orthorhombic Al2MoTi2 (space group Amm2) by PET-OMAD-S (machine-learned potential) => lowest optical phonon at the zone centre (negative if imaginary) -107.0 cm⁻¹
triclinic AgInMnTe3 (space group P1), biaxial ε∥ = -1.5%, (100) plane by r2SCAN+rVV10 => largest spin moment on one atom 4.444 μB
tetragonal AgC2K (space group P4/mmm), biaxial ε∥ = -0.75%, (110) plane by DFT-LDA => energy relative to the unstrained cell 1.776 meV/atom, mean in-plane stress, positive in tension -1.624 GPa
monoclinic ordered Cs0.5Rb0.5PF4 (space group C2), cell parameters taken from CsRbAs2F8 by r2SCAN meta-GGA => static dielectric constant 8.0
tetragonal ordered Sr0.75Ba0.25S (space group P4/mmm) by HSE06 hybrid DFT => formation energy -2.28 eV/atom
Mg2HgO3 (space group I4/mmm) by r2SCAN meta-GGA => formation energy -1.89 eV/atom
tetragonal MgCl2 (magnesium chloride) (space group I-42d) by DFT (PBEsol) => volume 30.8 Å³/atom; vs expt.: MgCl2 (P-3m1): volume = 22.68 Å³/atom (diffraction)
rhombohedral Al2NP (space group R3m) by rev-vdW-DF2 => shear modulus (Hill average) 57.41 GPa, Young's modulus (Hill average) 146.7 GPa, elastic constant C11 186.9 GPa, elastic constant C12 61.94 GPa, elastic constant C13 59.64 GPa, elastic constant C33 266.6 GPa